Calculated properties

Compound, System, observed, Method, Volume in PBEsol [Å³ per atom], Formation energy in PBEsol [eV per atom]
α-bismuth trifluoride, compare: structure, "volume = 12.09 Å³/atom (295 K, diffraction), formation enthalpy = -904 kJ/mol (cubic)", PBEsol, 11.55, -2.212